Calculated properties

Calculations on alphaII-O5PV with DFT-HSE06 yield a calculated direct band gap of 3.72 eV.
With DFT-HSE06, we obtain for ZnBe4Te5 in P3m1 a calculated direct band gap of 3.24 eV.
With DFT-HSE06, we obtain for monoclinic Al4GeSiTe2 in Cm a calculated direct band gap of 1.28 eV.
Calculations on Cu3ZrTeI5 in P31 with DFT-HSE06 yield a calculated direct band gap of 1.84 eV and a calculated band gap including spin-orbit coupling of 1.64 eV.
With DFT-HSE06, we obtain for rhombohedral BeTe2Zn in R3m a calculated direct band gap of 3.02 eV.
Measurements on GaSb (zincblende, F-43m) find a band gap of 0.81 eV (4 K). With DFT-HSE06, we obtain for orthorhombic GaSb in Pbam a calculated direct band gap of 0.86 eV.
Calculations on trigonal Cl2NiSe2W in P3m1 with DFT-HSE06 yield a calculated direct band gap of 1.81 eV.
With DFT-HSE06, we obtain for monazite-type CaO4S a calculated direct band gap of 8.49 eV.
With DFT-HSE06, we obtain for cubic Cu12O16Ti5 in I23 a calculated direct band gap of 3.53 eV, a ρ_calc of 3.11 g/cm³ and an energy relative to competing phases of 91 meV per atom.
Experimentally, O4SeTe (Cc) has a density of 4.927 g/cm³ (X-ray diffraction). Calculations on orthorhombic O4SeTe in Pbam with HSE06+D3 yield a calculated direct band gap of 4.54 eV, a ρ_calc of 5.09 g/cm³ and an energy relative to competing phases of 36 meV per atom.
Calculations on triclinic KP3 in P1 with LAK yield a calculated direct band gap of 2.03 eV.
Calculations on monoclinic AlGaLa2O6 in P2_1/c with DFT-HSE06 yield a calculated direct band gap of 5.80 eV, a calculated band gap including spin-orbit coupling of 5.76 eV, a ρ_calc of 6.92 g/cm³ and an energy relative to competing phases of 14 meV per atom.
With DFT-HSE06, we obtain for tetragonal AlFe4GaTa2 in P4/mmm a calculated direct band gap of 1.78 eV and a calculated band gap including spin-orbit coupling of 1.56 eV.
With DFT-HSE06, we obtain for NaAgTa2N4 in P-3m1 a calculated direct band gap of 2.59 eV, a calculated band gap including spin-orbit coupling of 2.02 eV, a ρ_calc of 9.00 g/cm³ and an energy relative to competing phases of 130 meV per atom.
With DFT-HSE06, we obtain for trigonal N2OSrW in P3_1 a calculated direct band gap of 2.07 eV.
With DFT-HSE06, we obtain for cubic Ba4O19Tc6 in I23 a calculated direct band gap of 0.24 eV.
Calculations on orthorhombic Ba3N2O5Ta2 in Cmc2_1 with r2SCANh yield a calculated direct band gap of 2.52 eV, a calculated band gap including spin-orbit coupling of 2.48 eV, a ρ_calc of 7.97 g/cm³ and an energy relative to competing phases of -3 meV per atom.
Calculations on monoclinic B2MoO6 in C2 with DFT-HSE06 yield a calculated direct band gap of 5.82 eV, a calculated band gap including spin-orbit coupling of 5.81 eV, a ρ_calc of 2.14 g/cm³ and an energy relative to competing phases of 51 meV per atom.
With DFT-HSE06, we obtain for rhombohedral Ca2Mn3O8 in R-3m a calculated direct band gap of 3.56 eV, a ρ_calc of 4.13 g/cm³ and an energy relative to competing phases of 38 meV per atom.
With r2SCAN+U, we obtain for delafossite AgCoO2 in R-3m a calculated direct band gap of 2.39 eV and a calculated band gap including spin-orbit coupling of 1.70 eV.
With r2SCAN+U, we obtain for TiVO3 in R-3 a calculated direct band gap of 1.24 eV.
In the lab, AlN (F-43m) shows a smallest direct gap of 5.93 eV (film, spectroscopic ellipsometry). Calculations on AlN in Pmn21 with DFT-HSE06 yield a calculated direct band gap of 5.38 eV.
Calculations on Ca2Ga2O5 in Pbcm with DFT-HSE06 yield a calculated direct band gap of 4.02 eV, a ρ_calc of 4.56 g/cm³ and an energy relative to competing phases of 25 meV per atom.
Calculations on AlSiSe in R-3m with DFT-HSE06 yield a calculated direct band gap of 2.32 eV.